Mg2Ir3Si (Cmcm), no spin by r2SCAN → formation energy -0.59 eV/atom
NaBiSe2 (R-3m) by r2SCAN, of the electrons alone, at long wavelengths → refr. index 3.032, refractive index anisotropy (Δn) 0.853
NaLaS2 (R-3m) by r2SCAN+rVV10 → frequency of the softest optical mode at the Brillouin-zone center 118 cm^-1, highest zone-centre vibrational frequency including the LO shift 307 cm^-1, lowest IR-active phonon frequency 171 cm^-1, static birefringence 0.83
CsTl7(TeO3)4 (P1) by r2SCAN+rVV10 → volume per atom 20.7 A^3/atom
CaGaAl (P-6m2), wavelength: 300, thickness: 10 by PBEsol, for the best-conducting or the mean polarisation → lowest plasmon energy for the electric field along the most conductive direction or averaged over directions 13.14 eV
NaGe2N3 (Cmc2_1) by r2SCAN → electron band mass 0.29 mₑ
Li2TlPb (Fm-3m), temperature: 300 by PET-OMAD, anharmonic (SCPH), static frequency at 300 K, on a structure that the potential relaxed and DFT didn't → static frequency of the lowest-lying zone-centre optic mode at 300 K by SCPH with a machine-learning interatomic potential 55 cm^-1
InBr (Cmcm) by r2SCAN+rVV10, averaged at 300 K → avg. m_h* 0.30 mₑ
KHClF (Ima2) by r2SCAN → ε_s 6.6
Pb(NO3)F (Imm2) by r2SCAN → formation energy -1.05 eV/atom
CsIClF (P2_1/m) by r2SCAN → volume per atom 38.4 A^3/atom
Dy2CoAs2 (P6_3/mmc), spin-unpolarized by r2SCAN → D_calc 8.68 g/cm^3, D(E_F) 0.914 per eV per atom
YbSc2 (I4/mmm) by r2SCAN → maximum local moment m_max 0.19 Bohr magnetons, saturation magnetisation μ_0M_s 0.06 T, magnitude of the spin polarization at the Fermi level 32 %, energy of the lowest non-ferromagnetic order relative to the ferromagnetic state 4.5 meV per magnetic atom
TlSbSe2 (R-3m) by HSE06 → theoretical E_g^dir 0.19 eV; vs measured: TlSbSe2 (monoclinic, P21): band gap 0.82 eV (single crystal)
NaOCN (R3m) by G0W0 from r2SCAN → lowest direct E_g^QP (G0W0 from r2SCAN) 8.46 eV, E_g,dir − E_g (G0W0 on r2SCAN) 0.20 eV
KRhAs (P4/nmm) by r2SCAN → ρ(300 K) for 8 nm × 8 nm wire from r2SCAN 42.4 μΩ-cm
Pd5InAs (P4/mmm) by phonons alone in r2SCAN, at 300 K → r2SCAN electron mean free path at 300 K 28.9 nm
Sc5Ge3 (P63/mcm) by r2SCAN → v_F 1.98 10⁵ m/s
Ca2LaAlO5 (P4mm) by r2SCAN → net spin moment 0.00 μB/atom
Cs2TiO3 (Cmce), temperature: 300 by r2SCAN → lattice thermal conductivity along the most conductive direction at 300 K (BTE, r2SCAN) 1.69 W m⁻¹ K⁻¹, isotopically pure average lattice thermal conductivity at 300 K (r2SCAN, BTE) 1.03 W m⁻¹ K⁻¹, four-phonon scattering fraction for heat-carrying modes at 300 K from the Boltzmann transport equation with r2SCAN 20 %, cutoff MFP giving half of the total lattice thermal conductivity at 300 K by the BTE with the r2SCAN meta-GGA 4.2 nm
Li4Cu3AlP4 (P-43m) by r2SCAN → optical transmission window width above the lowest-energy plasmon 0.78 eV, hyperbolic bandwidth 0.00 eV, CIELAB chroma C*_ab 23, L* 36, a* -6, CIELAB yellow-blue coordinate b* -23
PbBrCl3 (P2_1/m) by HSE06 → theoretical energy gap 2.98 eV
TiFeRu2 (Fm-3m) by PBEsol → ρ_el-ph (T = 300 K, lowest-resistivity direction) 23.91 μΩ-cm, average transport spin polarization P (phonon scattering only) -38 %, magnitude of the average transport spin polarization (electron–phonon scattering only) 38 %, max. current spin polarization P_max over all directions (e–ph scattering only) 38 %
anti-PbO-type CoS by r2SCAN → formation energy with respect to competing phases 146 meV per atom
LiAgI2 (P-4m2) by r2SCAN+rVV10 → theoretical energy gap 2.70 eV
Ag3S8 (R-3) by a learned potential, on a structure that the potential relaxed and DFT didn't → MLIP-relaxed volume (no DFT relaxation) 19.71 A^3/atom, MLIP formation energy (MLIP-relaxed structure, no DFT relaxation) 0.115 eV/atom, ML-potential decomposition energy (negative if stable, structure relaxed by the potential and not by DFT) 145 meV per atom
Bi5F (I-4m2) by r2SCAN+rVV10, for the best-conducting or the mean polarisation → lowest plasmon energy for the electric field along the most conductive direction or averaged over directions 5.24 eV
BaAg2GeSe4 (I222) by r2SCAN with spin-orbit coupling → VBM spin splitting (r2SCAN) 1 meV, Rashba spin-orbit coupling strength at the top of the valence band in r2SCAN 0.06 eV Å, r2SCAN share of the spin texture along one axis near the VBM 99 %, r2SCAN overall share of valence-band-edge spins along a single axis 99 %, conduction-band-edge spin splitting calculated with r²SCAN 1 meV
RbSnF3 (R3m) by r2SCAN+rVV10 → volume per atom 20.6 A^3/atom; vs measured: RbSnF3 (P21/c): volume 20.64 Å³/atom (296 K, diffraction)
CsBaF3 (R3c) by r2SCAN → ε_s 9.6
CaFeO3 (R-3c) by r2SCAN+U → net spin moment 0.80 μB/atom
KBr2Cl (P2_1/m) by r2SCAN → volume per atom 35.9 A^3/atom